Simulation summary

At the BEEF-vdW level, Mg2Pt2AlGa [P-3m1] (2/2 superlattice) shows a volume of 17 Å³ per atom.
According to GGA-PBEsol, MnMoCo2Ni4 [P4/mmm] (1/1 superlattice) has a density of states within about 0.4 eV of the Fermi level of 0.999 states/eV per atom, a spin polarisation near the Fermi level of 7.27 %, a largest spin moment on one atom of 3.096 μB, a magnetocrystalline anisotropy (positive for an easy axis) of 0.003 meV/atom, a magnetocrystalline anisotropy per volume (positive for an easy axis) of 0.050 MJ/m³ and an orbital moment of the most magnetic element of 0.022 μB.
At the HSE level, Hf2Al [Cmcm] shows a volume of 20 Å³ per atom.
At the MACE-MPA-0 (machine-learned potential) level, zircon dysprosium orthovanadate shows a volume of 14 Å³ per atom. In experiments on it, the volume is 13.42 Å³/atom (diffraction).
According to r²SCAN, Os8AlGa [P4/n] (2 + 2 superlattice) has a density of states within about 0.4 eV of the Fermi level of 0.920 states/eV per atom.
According to r²SCAN, TaMo3 [Immm] has a computed band gap of 0.0 eV.
According to r²SCAN, Heusler Co2MnSi [Fm-3m] has a computed band gap of 0.0 eV. As measured, Co2MnSi (Fm-3m) has a band gap of 0 eV (full-Heusler, metallic, no gap).
At the MACE-MPA-0 (machine-learned potential) level, Zr4FeCo [I422] shows a volume of 19 Å³ per atom.
At the LDA level, marcasite-type ruthenium dinitride shows a density of states within about 0.4 eV of the Fermi level of 0.471 states/eV per atom.
At the PET-MAD-S 1.6 (machine-learned potential) level, NaPoS2 [I41/amd] shows a shear modulus (Hill average) of 23.23 GPa, a Young's modulus (Hill average) of 60.16 GPa, an elastic constant C11 of 119.6 GPa, an elastic constant C12 of 31.16 GPa, an elastic constant C13 of 13.83 GPa and an elastic constant C33 of 90.90 GPa.
At the r²SCAN level, WMoRuRh [P4mm] (1/1 superlattice) shows a density of 13.69 g/cm³, a mean distance to the nearest neighbour of 2.729 Å, a lattice constant a of 2.759 Å, a lattice constant c of 7.712 Å, a mean distance from Rh to its 12 nearest neighbours of 2.761 Å and a mean distance from Ru to its 12 nearest neighbours of 2.735 Å.
According to r²SCAN, SrCaO2 [R-3m] (2/2 superlattice) has an energy of formation of -3.1 eV per atom.
According to HSE, Ta2MoFe [P4/mmm] has a computed band gap of 0.0 eV.
At the RPA@r2SCAN level, NaTiS2 (sodium titanium disulfide) [P-3m1] shows an energy of formation of -1.6 eV per atom.
At the r²SCAN level, CoPb2 [I4/mcm] shows an energy of formation of 0.4 eV per atom.
At the GGA-PBEsol level, ZrCu [Cmmm] shows an energy of formation of -0.1 eV per atom.
At the HSE12s level, AlB2-type lutetium diboride shows a volume of 11 Å³ per atom. Measurements on LuB2 (P6/mmm) find a volume of 11.26 Å³/atom (diffraction).
According to GGA-PBEsol, HfTiV6 [P4mm] (1/1 superlattice) has a volume of 14 Å³ per atom.
According to GGA-PBEsol, a two-dimensional (2D) nanosheet of Sb2S2Te (bilayer, 180° twist, S on top of S) has an ionization potential of 5.7 eV.
According to optB88-vdW+U, CeSnO4 [P4/nmm] (2/2 superlattice) has a computed band gap of 0.6 eV.
According to PET-OMat-S (machine-learned potential), V2Pd [P4/nmm] has a bulk modulus of 173 GPa.
According to LDA, PtSeS [P3m1] has a density of states within about 0.4 eV of the Fermi level of 0.186 states/eV per atom.
According to N12, AgLaPdPtAl2 [P2/m] (1/1 superlattice) has an energy of formation of -0.7 eV per atom.
At the rVV10 level, a sheet of GeP (two layers, parallel, P over P) shows an electron affinity of 4.9 eV.